1. orthorhombic magnesium silicon nitride, Na_Mg, 1/8 substitution: LDA+U (remark: doubtful: the moment doesn't fit the electron count, so bands are partly filled on this k-mesh) net spin magnetic moment per cell 0.850 μ_B, maximum local spin moment 0.184 μ_B
2. Cd2MgHg3Zn2S8 (C2): r2SCAN meta-GGA electron effective mass 0.13 m0
3. TiSi3O8 (Pmmm), neutral V_O (site 4 of 4), 36 atoms per supercell: HSE06 hybrid DFT calculated maximum gap around the Fermi energy 2.453 eV, calculated HOMO-LUMO energy gap ΔEHL 0.452 eV
4. CaHgSn, (10-10) surface slab, approximately 8 Å thick, with Au on the outermost Hg sites: HISS+SOC calculated energy band gap 0.00 eV
5. SnGe3STe2Se (P1): r2SCAN meta-GGA cell volume per atom 26.7 Å3/atom
6. Sr4Au2N (I4/mmm): r2SCAN meta-GGA unit cell dimension a 5.107 angstrom, unit-cell edge length c 15.82 angstrom
7. IrCo2Ni2Al5 (P4mm): PBEsol+DMFT largest persistent d-electron local moment in the paramagnet 0.333 μ_B, max. instantaneous d moment 1.336 μ_B
8. SrB2C2(101) (I4/mcm), 8.9 Å thick film: HSE06 hybrid DFT calculated energy band gap 1.09 eV
9. paramontroseite vanadium dioxide(100), 13.9 Å thick film: WC work function 5.60 eV; vs experiment: VO2 (P21/c): work function 4.81 eV
10. Ca3Ag2Ge4(010) (C2/m), 8.7 Å thick film: HSE06 hybrid DFT (remark: doubtful: it includes the strain energy of another functional's geometry) specific surface energy 0.81 J/m^2
11. Pd4Au3(001) (Immm), 9.9 Å thick film: r2SCAN+D3(BJ)-ATM work function 4.77 eV
12. Sc3PtZn3Si2 (P31m), neutral Xe_i, 27 atoms per supercell: N12 (remark: doubtful) density of states within about 0.4 eV of the Fermi energy 0.392 states/eV per atom
13. Rh2O3(II)-type Fe2O3 (Pbcn): HSE06 hybrid DFT calculated maximum gap around the Fermi energy 2.180 eV, calculated HOMO-LUMO energy gap ΔEHL 2.180 eV, maximum local spin moment 4.181 μ_B; vs experiment: Fe2O3 (R-3c): ordered moment 4.6 μB (for Fe); Fe2O3 (hematite, R-3c): band gap 2.2 eV
14. Ga7PAs2Sb4 (Imm2), neutral V_Sb (site 4 of 4), 28 atoms per supercell: r2SCAN meta-GGA calculated HOMO-LUMO energy gap ΔEHL 0.000 eV
15. CrPt5 (Amm2), Mo substituting for Cr, 1 in 6: r2SCAN meta-GGA density of states within about 0.4 eV of the Fermi energy 1.189 states/eV per atom, spin polarization near the Fermi level 6.70 %, net spin magnetic moment per cell 3.243 μ_B, maximum local spin moment 3.295 μ_B
16. chromium(II) bromide(001) (P42/mnm), 7.5 Å thick film: SevenNet-0 (machine-learned potential) specific surface energy 0.44 J/m^2
17. α′-Ag3In(111) (Pm-3m), 9.6 Å thick film: GGA-PBEsol specific surface energy 0.82 J/m^2
18. WCr (Pm-3m): DFT-LDA density of states within about 0.2 eV of the Fermi energy 0.569 states/eV per atom, ⟨vF⟩ 4.720 10⁵ m/s
19. Au2InSn(100) (Pmmn), 4.2 Å thick film: GGA-PBEsol work function 4.16 eV
20. BaIn2Te4 (P4/nbm): DFT-LDA (remark: doubtful: it includes the strain energy of another functional's geometry) E_form -0.72 eV atom⁻¹
21. La2Pd4As3P (P-4m2), neutral Pd vacancy (site 3 of 3), 40-atom cell, from the pure elements: r2SCAN+D3(BJ)-ATM defect formation energy 1.58 eV
22. RuNiSi (P3m1), Pt_Ru (next to 5 Ni, 3 Ru and 6 Si), 25% Pt substitution: WC density of states within about 0.4 eV of the Fermi energy 0.566 states/eV per atom
23. ZnSnPSb (Cc): PET-MAD-S 1.6 (machine-learned potential) Hill-averaged shear modulus GH 31.08 GPa, Hill Young's modulus EH 78.47 GPa, ν_VRH 0.263, polycrystalline P-wave velocity 4.290 km/s, vt (polycrystal) 2.434 km/s, Debye temperature (elastic) 269.7 K
24. In2SnMoO8(010) (Cmmm), 10.4 Å thick film: r2SCAN meta-GGA average nearest-neighbor distance ⟨dNN⟩ 1.971 angstrom, slab thickness d between the centres of the outermost atoms 9.449 angstrom, minimum distance between any two atoms 1.774 angstrom